DFT results

* ReNiSn [F$\bar{4}$3m, #216], on the lattice of MnNiSn: PET-OMat-S (machine-learned potential) bulk elastic modulus 157 GPa
* ZrRhPdPt [Pmmm, #47]: GGA-PBEsol bulk elastic modulus 229 GPa
* δ-NbN, on the lattice of HfN: r²SCAN bulk elastic modulus 228 GPa [observed: unstrained NbN (Fm-3m): bulk modulus = 348 GPa]
* Hf2FeN [P63/mmc]: PET-OMat-S (machine-learned potential) bulk elastic modulus 151 GPa
* Ag3Ga2InSeS5 [P1]: PET-OMat-S (machine-learned potential) bulk elastic modulus 55 GPa
* Zn6SSeTe4 [#156]: MACE-MPA-0 (machine-learned potential) bulk elastic modulus 47 GPa
* CSe$_{2}$ [P4$_{2}$/mnm, #136], at 0.5 GPa: PBEsol+D3(BJ) bulk elastic modulus 18 GPa
* BePbPSb [Cc, #9], on the lattice of BeSnPSb: PET-MAD-S 1.6 (machine-learned potential) bulk elastic modulus 68 GPa
* Ti2SiCrC4 [#156]: r²SCAN bulk elastic modulus 184 GPa
* TlLi$_{2}$BiCl$_{6}$ [R$\bar{3}$, #148]: SevenNet-0 (machine-learned potential) bulk elastic modulus 16 GPa
* ZrS$_{2}$ [R$\bar{3}$m, #166]: LDA bulk elastic modulus 42 GPa [observed: ZrS2 (P-3m1): bulk modulus = 32.7 GPa (powder, synchrotron XRD without pressure medium)]
* Cu$_{2}$TeSe$_{6}$ [P$\bar{3}$1m, #162]: r²SCAN bulk elastic modulus 73 GPa
* InGa$_{3}$As$_{3}$Sb [P3m1, #156]: PET-OMAD-S (machine-learned potential) bulk elastic modulus 56 GPa
* BeCd3TeS3 [Amm2]: GGA-PBEsol bulk elastic modulus 60 GPa
* Mn$_{2}$ZnC [R$\bar{3}$m, #166]: PET-OMat-S (machine-learned potential) bulk elastic modulus 151 GPa
* AlS$_{2}$ [P$\bar{1}$, #2]: HSE06+D3 bulk elastic modulus 18 GPa
* InGa$_{5}$BAs$_{7}$ [R3m, #160]: PET-OMAD-S (machine-learned potential) bulk elastic modulus 67 GPa
* ZrFe$_{2}$Ge [Fm$\bar{3}$m, #225]: GGA-PBEsol bulk elastic modulus 210 GPa
* TaW$_{6}$Co [P4/mmm, #123]: GGA-PBEsol bulk elastic modulus 290 GPa
* Zr$_{3}$Pt$_{4}$As$_{4}$ [I$\bar{4}$2m, #121], on the lattice of Zr3Pt4Sb4: GGA-PBEsol bulk elastic modulus 71 GPa
* Nb$_{4}$GaC$_{2}$P [P$\bar{6}$m2, #187]: MACE-MPA-0 (machine-learned potential) bulk elastic modulus 195 GPa
* Sc$_{3}$As$_{2}$Bi [P6$_{3}$/mmc, #194]: MACE-MPA-0 (machine-learned potential) bulk elastic modulus 76 GPa
* Ta$_{5}$WMn$_{4}$ [P4/mmm, #123]: HSE bulk elastic modulus 254 GPa
* Cs$_{2}$K$_{2}$HgSb$_{2}$ [R$\bar{3}$m, #166]: LDA bulk elastic modulus 16 GPa